DFT results

SnS (space group P4/nmm) was studied in rev-vdW-DF2, where its computed minimum direct band gap equals 0.423 eV. Experimentally, SnS (α, orthorhombic) has a smallest direct gap of 1.3 eV.
Ag7Cu (space group Cmmm) was studied in PET-MAD-S 1.6 (machine-learned potential) (remark: without LO-TO splitting), where its top zone-centre optical mode equals 165 1/cm.
MgZrPd2 (space group Cmmm) was studied in r2SCAN, where its electronic DOS in a window of about ±0.2 eV centered on the Fermi energy equals 0.618 states/eV per atom.
β-GaSe (+0.5% [0001] uniaxial strain) was studied in rev-vdW-DF2, where its strong optical absorption onset E_onset at 10 μm⁻¹ equals 2.655 eV, its R at 589 nm equals 30.32 %, its refractive index at 589 nm equals 3.442, its optical extinction coefficient at a wavelength of 589 nm equals 0.167, its refractive index at 193 nm equals 2.099 and its optical extinction coefficient at a wavelength of 193 nm equals 2.536. Measurements on unstrained GaSe (phase not stated) find a refractive index of 2.75 (single crystal, at 1547 nm).
GeP (space group P-3m1) was studied in vdW-DF-cx, where its computed electronic band gap equals 0.00 eV. In experiments on GeP (C2/m), the band gap is 0.9 eV.
Y2C3N6 (space group C2/m) was studied in HSE06, where its computed minimum direct band gap equals 3.797 eV.
Within BLYP, Pt3Ni3Cd2 (space group Pmmm) (moments aligned ferromagnetically) (remark: doubtful: it includes the strain energy of another functional's geometry) is found to have an E_f of 0.04 eV per atom.
TiNbSn2S8 (space group P2/m) was studied in r2SCAN+D3(BJ), where its density ρ equals 4.075 g/cm³, its average nearest-neighbor distance equals 2.476 Å, its cell length a equals 5.771 Å, its unit-cell edge length b equals 7.076 Å, its lattice constant c equals 6.334 Å and its conventional unit-cell parameter β equals 90.04 degrees.
Within LDA, Al5As4Sb (space group Imm2) (biaxially strained by +2.4% in the (001) plane) is found to have a cell volume per atom of 24.2 A^3/atom.
Within r2SCAN, D019 Fe3Ga (ferromagnetic alignment) is found to have a cell volume per atom of 12.2 A^3/atom. As measured, Fe3Ga (Pm-3m) has a volume of 12.67 Å³/atom (diffraction).
PuAl2 (space group Fd-3m) was studied in LDA (remark: not the ground state), where its cell volume per atom equals 18.5 A^3/atom.
Within LDA, bcc Fe (space group Im-3m) (-1.6% [111] uniaxial strain) is found to have a cell volume per atom of 10.4 A^3/atom. In the lab, unstrained Fe (Im-3m) shows a volume of 11.78 Å³/atom (diffraction).
Within PBEsol, MgLa2HfO6 (space group R3) is found to have a cell volume per atom of 12.8 A^3/atom.
Within r2SCAN, Cd8Se3Te5 (space group P3m1) is found to have a computed electronic band gap of 0.71 eV.
Within PET-OMat-S (machine-learned potential), Ti3Ga4 (space group Immm) is found to have a Voigt–Reuss–Hill shear modulus of 53.95 GPa, a modulus of elasticity (Hill average) of 139.1 GPa, a polycrystalline Poisson's ratio ν (Hill average) of 0.289, a polycrystalline P-wave velocity of 5.410 km s⁻¹, a transverse wave speed cT in a polycrystalline solid of 2.946 km s⁻¹ and a θD^el of 387.3 K.
Within r2SCAN, Nb5Se4 (space group I4/m) (biaxially strained by +1% in the (110) plane) is found to have an electronic DOS in a window of about ±0.2 eV centered on the Fermi energy of 0.521 states/eV per atom, a strain energy per atom of 2.536 meV atom⁻¹ and a mean biaxial stress (tension positive) of 2.052 GPa.